DFT results

crystal  space group  case  experimental value  method  remark  result
monoclinic VSnNbS6  Cm, No. 8  -  -  rev-vdW-DF2  -  mean distance from the Sn site to its 6 nearest neighbours 2.665 Å
M'-LuTaO4  P2/c, No. 13  -  -  DFT (PBEsol)  -  onset of strong absorption (10 per μm) 4.533 eV; reflectance at 589 nm 16.34 %; refractive index at 589 nm 2.357; extinction coefficient at 589 nm 0.000; refractive index at 193 nm 2.411; extinction coefficient at 193 nm 1.045
orthorhombic CuZnGa2  Cmcm, No. 63  -3% biaxial strain in the (010) plane, other dimensions held  -  hybrid DFT (HSE06)  -  calculated band gap 0.0 eV
trigonal Nb4Mo3Ni2  P-3m1, No. 164  -  -  r2SCAN+rVV10  -  density of states within about 0.2 eV of the Fermi level 1.047 states/eV per atom
CrO  P42/mmc  on the lattice of CuO  -  MS0  -  density of states within about 0.2 eV of the Fermi level 0.215 states/eV per atom; mean Fermi velocity 5.993 10⁵ m/s; spin polarisation near the Fermi level -16.37 %; largest spin moment on one atom 3.015 μB
cubic Cu2Sn3Pb  Pn-3m, No. 224  -  -  hybrid DFT (HSE06)  -  bulk modulus 63 GPa
defect chalcopyrite MnGa2Se4  -  spins parallel  -  PBEsol+U  -  magnetic moment 0.7 μB per atom
1T-TiS2  -  -2% uniaxial strain along [0001]  -  r2SCAN+D3(BJ)  -  energy relative to the unstrained cell 1.600 meV/atom; uniaxial stress, positive in tension -1.030 GPa
orthorhombic Ta2Au  Fmmm, No. 69  -  -  DFT (r2SCAN)  -  volume 18 Å³ per atom
rhombohedral Al6GaP4As3  R3m, No. 160  -1.6% biaxial strain in the (0001) plane  -  DFT (r2SCAN)  -  hole mass (harmonic mean over directions) 0.317 m_e; energy relative to the unstrained cell 6.827 meV/atom; mean in-plane stress, positive in tension -3.231 GPa
CrFe3  P63/mmc  -  -  MACE-MPA-0 (machine-learned potential)  -  formation energy 0.1 eV per atom
trigonal CoAl4Cu3  P3m1, No. 156  -  -  DFT (PBEsol)  -  density 5.674 g/cm³; mean distance to the nearest neighbour 2.500 Å; lattice constant a 2.745 Å; lattice constant c 16.04 Å; mean distance from the Al site to its 12 nearest neighbours 2.669 Å
tetragonal CaRuAs  P4/nmm, No. 129  -  -  optB88-vdW+U  -  density of states within about 0.2 eV of the Fermi level 0.791 states/eV per atom
MgHg3SeTe3  R3m  -  -  DFT (PBEsol)  -  bulk modulus 42 GPa
rhombohedral GaS  R-3m, No. 166  +2% biaxial strain in the (10-10) plane  GaS (3-layer polytype, R-3m): band gap 2.55 eV (film, room-temperature photoluminescence)  MN12-SX  -  calculated band gap 2.6 eV
hexagonal NbW3Se6Te2  P-6m2, No. 187  -  -  HSE06+D3(BJ)  doubtful: the average over energy may be far from the value at the Fermi level itself, and can even change the other way  density of states within about 0.4 eV of the Fermi level 0.212 states/eV per atom